First-principles data

compound & symmetry & case & experiment & theory & remark & result \\
\hline
TaHf$_{2}$AlO$_{8}$ & I$\bar{4}$, no. 82 & - & - & PBE & - & reciprocal of the direction-averaged inverse hole effective mass 1.964 m_e \\
cubic double perovskite TaBiBa$_{2}$O$_{6}$ & - & +1.5% uniaxial strain along [001] & TaBiBa2O6 (R-3): band gap 3.2 eV (film, 40 nm, optical absorption) & HSE06@PBE & - & calculated E$_{g}$ (direct) 3.829 eV \\
AlB$_{5}$N$_{5}$P & Amm2, no. 38 & - & - & PBE+D3(BJ) & - & V/N 10 A^3/atom \\
Ti4NbN5 & I4/m & +3% biaxial strain in the (001) plane & - & PBE & - & V/N 10 A^3/atom \\
Ge$_{2}$SbAlTe$_{5}$ & P3m1, no. 156 & - & - & rVV10 & - & V/N 30 A^3/atom \\
TiMo2SnS8 & C2/m & +0.75% uniaxial strain along [100] & - & MACE-MPA-0 (machine-learned potential) & - & V/N 21 A^3/atom \\
Co3Pd & Imm2 & spins alternating (100) planes & - & PBEsol & - & N(E) within ~0.4 eV of E$_{F}$ 1.773 states/eV per atom; largest atomic spin magnetic moment 1.850 μB \\
tetragonal Ruddlesden-Popper Hf$_{2}$Sr$_{3}$O$_{7}$ & - & -1% uniaxial strain along [110] & - & PBEsol & - & m$_{e}$* 0.49 m_e \\
CdTe & - & - & shear modulus 14.2 GPa, Young's modulus 37 GPa (zincblende), Poisson's ratio 0.41 (zincblende), longitudinal speed of sound 3.4 km/s (zincblende, 300 K) & PBEsol+D3(BJ) & - & Hill shear modulus 12.84 GPa; Young's modulus E in the Hill approximation 35.29 GPa; total energy per atom referenced to the wurtzite (B4) structure -3.47 meV per atom; ν$_{VRH}$ 0.375; longitudinal acoustic velocity (polycrystalline average) 3.268 km/s \\
Rb2HgF4 & I4/mmm & at 1 GPa & - & AM05 & - & reciprocal of the direction-averaged inverse hole effective mass 0.824 m_e \\
PbTi$_{2}$C MAX phase & - & +0.75% biaxial strain in the (0001) plane & - & optB88-vdW & - & N(E) within ~0.2 eV of E$_{F}$ 0.559 states/eV per atom \\
As$_{4}$PI & P4mm, no. 99 & - & - & rev-vdW-DF2 & doubtful & cell length c 11.56 Å \\
Sn4Ge3C3 & Imm2 & - & - & MACE-MPA-0 (machine-learned potential) & doubtful: it relaxed to a cell whose proportions differ from the given one's by over 8%; without LO-TO splitting & ω$_{max}$(Γ) 479 1/cm \\
SbBiO$_{4}$ & Cmcm, no. 63 & - & - & PBEsol & - & bulk modulus B$_{0}$ 107 GPa \\
Cd$_{2}$Cs$_{2}$Cl$_{3}$Br$_{3}$ & P$\bar{6}$m2, no. 187 & +3% biaxial strain in the (10-10) plane & - & PBE & - & E(ε) − E(0) 4.067 meV per atom; average in-plane stress (σ$_{xx}$ + σ$_{yy}$)/2 (tensile > 0) 0.680 GPa \\
tetrataenite (FeNi) & - & -0.5% biaxial strain in the (001) plane & unstrained FeNi (P4/mmm): volume 11.49 Å³/atom (diffraction) & EAM (force field) & - & V/N 10 A^3/atom \\